1. NiAuSn8 (space group #21), +4.5% [001] uniaxial strain, lateral dimensions fixed: r2SCAN density of states within about 0.2 eV of the Fermi level 0.412 states/eV per atom
2. Pb6SSe2Te3 (space group C2/m), +3.6% biaxial strain in the (001) plane: GFN1-xTB (tight binding) volume 27.8 Å³ per atom
3. γ-MgH2, relaxed from Pca21: PBEsol volume 9.8 Å³ per atom [measured: MgH2 (P42/mnm): volume = 10.27 Å³/atom (diffraction)]
4. CdZnIn4O8 (space group #216): PBE bulk modulus 129 GPa